Computed values

Calculations on Al2 As1 B1 P2 (space group P3m1) with PET-MAD-S 1.6+D3(BJ) (machine-learned potential) yield an atomic volume of 18.1 Å³ per atom. With HSE06, we obtain for Lu1 O3 Y1 (space group P21/m) a computed band gap of 3.73 eV. With r2SCAN, we obtain for C3 Sr2 (space group Pnnm) (remark: doubtful) an electron effective mass m* of 0.58 m_e. With r2SCAN+rVV10, we obtain for Cu2 Hg1 S1 Se1 Sn1 Te2 (space group Cm) a computed band gap of 0.00 eV. With evGW0@PBEsol, we obtain for B2AsSb (space group P-4m2) (+1.5% shear strain between [100] and [001]) a computed minimum vertical band gap of 1.398 eV. Calculations on Ti2AlSn (space group I-4m2) with r2SCAN yield a computed band gap of 0.00 eV. Calculations on Mg1 Pd2 Pt1 (space group P4/mmm) with PET-OMat-S (machine-learned potential) yield an atomic volume of 15.6 Å³ per atom. With r2SCAN, we obtain for Au2 Ta1 Zr5 (space group P-4m2) an E_f of -0.32 eV per atom. Calculations on MgGa2Te3Se (space group P1) with MS-PBEl yield an E_f of -0.57 eV per atom. With PBEsol, we obtain for L12 Fe3Ge (biaxially strained by +0.8% in the (001) plane) a net magnetization of 1.56 Bohr magnetons per atom. In experiments on unstrained Fe3Ge (cubic, Pm-3m), the saturation moment per atom is 1.65 μB. With PBEsol, we obtain for Sr3CaZn2 (space group P4/mmm) an intrinsic resistivity at 300 K of 38.5 micro-ohm cm. With r2SCAN+rVV10, we obtain for silver cadmium iodide (Ag2CdI4) (space group I-42m) an E_f of -0.67 eV per atom. With r2SCAN, we obtain for As1 Bi3 Pd4 Zr3 (space group I222) a ρ of 9.087 g/cm^3, a mean NN distance of 2.690 angstrom, an a-axis lattice constant of 6.375 angstrom, a lattice parameter b of 6.520 angstrom, a length of lattice vector c of 12.32 angstrom and an avg. distance from As to its 4 NNs of 2.685 angstrom. With MS0, we obtain for Cs4KCuO2Se (space group P4/mmm) (remark: doubtful: it includes the strain energy of another functional's geometry) an E_f of -1.13 eV per atom. Calculations on K3 Na4 Rb1 S4 (space group I4mm) (+5.4% shear, axes [100] and [001]) with r2SCAN+D4 yield a mean high-frequency relative permittivity of 3.265 and a directionally averaged long-wavelength refractive index of 1.807. With r2SCAN, we obtain for Au1 Pt2 Rh1 Zn2 (space group I4/mmm) an electronic density of states near the Fermi level (within about 0.4 eV) of 0.613 states/eV per atom, a highest Gamma-point phonon wavenumber of the calculated cell of 223.8 1/cm and a Pt3AuZn2–Rh3AuZn2 mixing energy (P4/mmm endmembers as reference) of 0.053 meV atom⁻¹. Calculations on MgNb2B6 (space group P6/mmm) with PET-OMAD-S (machine-learned potential) yield an atomic volume of 9.1 Å³ per atom. Calculations on Cd3Hg2SSe4 (space group R3m) with PET-OMAD-S (machine-learned potential) yield a wavenumber of the lowest-lying optical phonon at the Brillouin zone centre (negative if imaginary) of 18.74 1/cm. Calculations on Hf2 S1 Se5 Sn1 (space group Cm) (uniaxial strain ∥ [010]: +2%) with r2SCANh yield a computed band gap of 0.73 eV. With mBEEF, we obtain for V3Mn6Zn2Cd (space group Cmmm) (remark: doubtful) an electronic density of states near the Fermi level (within about 0.4 eV) of 0.440 states/eV per atom, a spin polarisation near the Fermi level of -6.04 % and a maximum local spin moment of 3.664 μB. With MS1, we obtain for ZrTiPdPtSi2 (space group I212121) a computed band gap of 1.11 eV. With PBEsol, we obtain for KBiO2 (space group C2/c) an atomic volume of 18.8 Å³ per atom. Experimentally, it has a volume of 18.92 Å³/atom (diffraction). Calculations on Al3 In1 N3 P1 (space group Pm) with r2SCAN yield an atomic volume of 13.6 Å³ per atom. With SevenNet-0 (machine-learned potential), we obtain for Hf2 N4 Zr3 (space group P-3m1) (remark: without LO-TO splitting) a highest optical phonon frequency at Γ of 524 1/cm. Calculations on C1 Si6 Sn1 (space group Cm) with PET-OMAD-S (machine-learned potential) yield an E_f of 0.18 eV per atom. Calculations on Au2 Ti1 Zn1 (space group P4/mmm) with MACE-MPA-0 (machine-learned potential) yield a Voigt–Reuss–Hill shear modulus of 38.92 GPa, an isotropic Young's modulus in the Voigt–Reuss–Hill (VRH) scheme of 105.4 GPa, an elastic stiffness coefficient c11 of 137.7 GPa, an elastic stiffness coefficient c12 of 101.3 GPa, an elastic stiffness coefficient c13 of 114.4 GPa and an elastic stiffness coefficient c33 of 171.3 GPa. With AM05, we obtain for Hf1 Mo2 N4 Zr1 (space group P2/m) an electronic density of states near the Fermi level (within about 0.2 eV) of 0.302 states/eV per atom. With PET-OMAD-S (machine-learned potential), we obtain for Ga2AlBP4 (space group I-42m) a lattice thermal conductivity at 300 K, averaged over x, y and z of 43.02 W/mK, a phonon thermal conductivity perpendicular to the c-axis at 300 K of 46.36 W/mK, a lattice contribution to the c-axis thermal conductivity at 300 K of 36.33 W/mK and an average lattice thermal conductivity of the isotopically pure crystal at 300 K of 44.87 W/mK. Calculations on SrZn (space group R-3m) with r2SCAN yield a product of resistivity and electron mean free path in the ab plane of 15.67 10⁻¹⁶ Ω m² and an out-of-plane (c-axis) ρλ product of 16.99 10⁻¹⁶ Ω m². Calculations on Cr1 Ni5 (space group Cmmm) with r2SCAN yield an atomic volume of 10.8 Å³ per atom. Calculations on Cu2Ga2Al (space group P-3m1) with r2SCAN yield an electronic density of states near the Fermi level (within about 0.2 eV) of 0.328 states/eV per atom, a polarization-averaged intraband plasma energy of 7.280 eV, a basal-plane Drude plasma energy ħω_p of 7.074 eV, a c-axis Drude plasma frequency of 7.675 eV, a bulk resistivity × MFP, directional mean of 9.721 10⁻¹⁶ Ω m² and a product of resistivity and electron mean free path in the ab plane of 10.38 10⁻¹⁶ Ω m². With HSE06+D3, we obtain for chlorine (Cl) (space group R-3m) (remark: without LO-TO splitting) a highest optical phonon frequency at Γ of 572 1/cm. In experiments on Cl (Cmce), the highest zone-centre phonon is 540 cm⁻¹ (15 K, Raman spectroscopy).